Within r2SCAN+D3(BJ), a neutral oxygen monovacancy in trigonal HfPt$_{2}$O$_{6}$ [P$\bar{3}$1m, No. 162] (27 atoms per supercell, pure elements as reference) is found to have a defect formation enthalpy ΔH$_{f}$ of 2.87 eV. A magnesium-on-titanium substitution in monoclinic ZrTiTe$_{4}$ [P2/m, No. 10] (1-in-4 replacement) was studied in rev-vdW-DF2, where its density of states N(E) averaged over approximately E$_{F}$ ± 0.4 eV equals 0.364 states/eV per atom. Within PBEsol+D3(BJ), the (100) surface of In5GaSb6 [C2] (20.5 Å film) is found to have a CBM depth below vacuum of 4.10 eV. Within vdW-DF3-opt1, a (110)-oriented tetragonal NiAu$_{3}$ surface [P4/mmm, No. 123] (10.2 Å thick film) is found to have a work function φ of 5.43 eV. a (001)-oriented tetragonal Sr$_{5}$Se$_{4}$Te surface [I4/m, No. 87] (12.6 Å thick film) was studied in HSEsol, where its calculated electronic band gap equals 2.93 eV. Within r2SCAN meta-GGA, AgPb2ClBr4 [C2/m] is found to have a lattice constant a of 13.14 angstrom, a lattice parameter b of 4.223 angstrom and a unit-cell parameter c of 8.895 angstrom. A titanium-on-scandium substitution in cubic MgScZrIr [F$\bar{4}$3m, No. 216] (25% Ti-doped) was studied in r2SCAN meta-GGA, where its lattice constant a equals 6.664 angstrom, its avg. dopant–NN distance (8 neighbors) equals 2.808 angstrom and its relative change in volume per atom equals -1.600 %. Within r2SCAN+rVV10, a silver-on-mercury substitution (next to 1 Se and 3 Te) in trigonal Cd$_{4}$Hg$_{2}$Se$_{3}$Te$_{3}$ [P3m1, No. 156] (1-in-6 replacement) (remark: doubtful: it includes the strain energy of another functional's geometry) is found to have a substitution energy of 0.44 eV. A neutral selenium-on-sulfur antisite defect in orthorhombic Cd$_{3}$S$_{2}$Se [Immm, No. 71] (calculated in a cell of 30 atoms) was studied in DFT (PBEsol), where its calculated E$_{LUMO}$ − E$_{HOMO}$ equals 0.000 eV. Within DFT (PBEsol), a (100)-oriented monoclinic lanthanum yttrium sulfide surface [P2$_{1}$/m, No. 11] (15.6 Å thick film) is found to have a CBM depth below vacuum of 4.54 eV. Cr substituting for Sn in chalcopyrite ZnSnP2 [I-42d] (1 in 8) was studied in PBEsol+DMFT, where its largest long-lived d-shell local moment in the paramagnetic state equals 2.552 μB and its instantaneous d-shell moment (maximum over sites) equals 2.954 μB. Within PBEsol+U, tetragonal Sc$_{2}$VAsO$_{8}$ [I$\bar{4}$m2, No. 119] is found to have a calculated electronic band gap of 3.24 eV. A germanium-on-indium substitution in rhombohedral TiCu$_{9}$In$_{2}$ [R$\bar{3}$m, No. 166] (1-in-8 replacement) was studied in r2SCAN meta-GGA, where its density of states N(E) averaged over approximately E$_{F}$ ± 0.4 eV equals 0.491 states/eV per atom. Within PBEsol+U, monoclinic Ag$_{2}$Cu$_{3}$F$_{8}$ [C2/m, No. 12] is found to have a highest spin moment of any atom of 0.758 μB. A zirconium-on-hafnium substitution in a sheet of hafnium disulfide (1-in-16 replacement) was studied in HISS, where its ionization potential (IP) equals 7.50 eV. monoclinic K$_{2}$S$_{2}$O$_{5}$ [P2$_{1}$/m, No. 11] was studied in r2SCAN meta-GGA, where its lattice constant a equals 6.989 angstrom, its lattice parameter b equals 6.156 angstrom and its unit-cell parameter c equals 7.519 angstrom. Experimentally, it has a = 6.921, b = 6.16, c = 7.537 Å (single crystal, 298 K, single-crystal X-ray diffraction, on the paper's own axes). Within r2SCANh, tetragonal Sc$_{4}$SiGeO$_{10}$ [I$\bar{4}$m2, No. 119] (remark: doubtful: it includes the strain energy of another functional's geometry) is found to have an enthalpy of mixing ΔH$_{mix}$ from the I41/amd end members Sc$_{2}$SiO$_{5}$ and Sc$_{2}$GeO$_{5}$ of 3.257 meV per atom. Within vdW-DF2, a neutral oxygen interstitial in cubic Ni$_{7}$Zn [Fm$\bar{3}$m, No. 225] (calculated in a cell of 32 atoms) (remark: doubtful) is found to have a net magnetic moment of the simulation cell (spin only) of 10.51 μB. A lead-on-aluminum substitution (site 1 of 2) in orthorhombic ScInAl$_{2}$N$_{4}$ [Pmm2, No. 25] (1-in-8 replacement) was studied in r2SCAN meta-GGA, where its substitution energy equals 7.09 eV. Within HSE06 hybrid DFT, a (11$\bar{2}$0)-oriented rhombohedral LaAg$_{2}$Zn surface [R$\bar{3}$m, No. 166] (11.4 Å thick film) is found to have a calculated electronic band gap of 0.00 eV. Within r2SCAN meta-GGA, cubic Fe$_{2}$GaAl [Fm$\bar{3}$m, No. 225] is found to have a density of states N(E) averaged over approximately E$_{F}$ ± 0.4 eV of 1.089 states/eV per atom, a spin polarization near E$_{F}$ of -71.49 % and a highest spin moment of any atom of 2.362 μB. monoclinic KRuPb$_{2}$O$_{6}$ [P2$_{1}$/c, No. 14] was studied in DFT (PBEsol) (remark: without LO-TO splitting), where its highest phonon wavenumber at q = 0 (without LO–TO splitting) equals 620 cm^-1. Within DFT (PBEsol), monoclinic Mg$_{3}$ZnCd$_{2}$Se$_{3}$Te$_{3}$ [Cm, No. 8] is found to have an average distance from Cd to its 4 nearest neighbors of 2.740 angstrom and an average distance from Zn to its 4 nearest neighbors of 2.569 angstrom. Within r2SCAN meta-GGA, tetragonal LaAgOSe [P4/nmm, No. 129] is found to have a ΔH$_{f}$ of -2.22 eV atom⁻¹. A neutral selenium-on-silicon antisite defect in rhombohedral Y$_{8}$Si$_{3}$Te$_{3}$Se [R$\bar{3}$m, No. 166] (30 atoms per supercell, pure elements as reference) was studied in optPBE-vdW (remark: doubtful: it includes the strain energy of another functional's geometry), where its defect formation enthalpy ΔH$_{f}$ equals -2.02 eV. Within DFT (PBEsol), a gold-on-platinum substitution (9-fold site) in tetragonal LaPt$_{3}$B [P4mm, No. 99] (16.7% Au-doped) is found to have a density of states N(E) averaged over approximately E$_{F}$ ± 0.4 eV of 0.395 states/eV per atom. Within HSE06 hybrid DFT, a (100)-oriented tetragonal MgTl$_{2}$SiTe$_{4}$ surface [I$\bar{4}$2m, No. 121] (8.3 Å thick film) is found to have an average nearest-neighbor distance of 2.786 angstrom, a slab thickness between the outermost nuclei of 7.158 angstrom and a minimum atomic pair distance r$_{min}$ of 2.503 angstrom. Within HSE06 hybrid DFT, a (100)-oriented tetragonal SrMg$_{2}$PtIn surface [I4mm, No. 107] (13.1 Å thick film) is found to have a work function φ of 3.25 eV. Within Stillinger-Weber (force field), a (010)-oriented orthorhombic Cd$_{3}$S$_{2}$Te surface [Fdd2, No. 43] (19.2 Å thick film) is found to have a surface energy of 0.74 J m-2. A neutral aluminum monovacancy (site 4 of 5) in monoclinic InAl$_{5}$As$_{5}$Sb [Cm, No. 8] (calculated in a cell of 36 atoms) was studied in TASK (remark: doubtful), where its net magnetic moment of the simulation cell (spin only) equals 0.498 μB and its highest spin moment of any atom equals 0.102 μB. Within SevenNet-l3i5 (machine-learned potential), monoclinic Bi$_{3}$GaO$_{6}$ [P2$_{1}$/c, No. 14] is found to have an incompressibility of 121 GPa. A nitrogen-on-oxygen substitution in tetragonal lithium oxide [P4$_{2}$/mnm, No. 136] (1-in-8 replacement) was studied in SCAN (remark: doubtful: it includes the strain energy of another functional's geometry), where its substitution energy equals 5.63 eV.